Co2HfGa (P4/mmm, tetragonal), (001) in-plane biaxial strain of -1.5% | DFT-HSE06 | DOS within ~0.2 eV of EF: 0.296 states/eV per atom | ⟨vF⟩: 5.363 10⁵ m/s | strain-induced change in total energy: 6.352 meV/atom | mean in-plane stress (negative in compression): -5.254 GPa
NbSi3C4 (P3m1) | DFT-PBEsol | DOS within ~0.2 eV of EF: 0.321 states/eV per atom | polycrystalline shear modulus in the Voigt-Reuss-Hill approximation: 102.8 GPa | isotropic Young's modulus in the Voigt–Reuss–Hill (VRH) scheme: 265.4 GPa | c11: 424.4 GPa | c12: 114.9 GPa | c13: 85.49 GPa
L10 FePt (P4/mmm) | DFT-HSE06 | DOS within ~0.2 eV of EF: 0.422 states/eV per atom | DOS spin polarization near EF: -47.60 % | largest on-site spin moment: 3.533 μB [measured: ordered moment = 2.8 μB (for Fe, by neutron diffraction, on a bulk sample)]
PtGe2 (Pnnm), +1.2% uniaxial strain along [001] | DFT-PBEsol | DOS within ~0.2 eV of EF: 0.375 states/eV per atom | strain-induced change in total energy: 0.921 meV/atom | uniaxial tensile stress (negative in compression): 1.153 GPa
Rh3AsP (I2_12_12_1, orthorhombic) | r2SCAN+rVV10+SOC | DOS within ~0.2 eV of EF: 0.469 states/eV per atom
InBi (P4/nmm), +0.8% biaxial strain in the (001) plane | WC (remark: doubtful) | DOS within ~0.2 eV of EF: 0.292 states/eV per atom
CdGeN2 (I-4m2, tetragonal) | rev-vdW-DF2 | DOS within ~0.2 eV of EF: 0.127 states/eV per atom
V2FePd5 (I4/mmm, tetragonal) | HSEsol (remark: doubtful: the run may have ended in a false, metastable or unconverged electronic or spin state) | DOS within ~0.2 eV of EF: 0.501 states/eV per atom | DOS spin polarization near EF: -10.87 %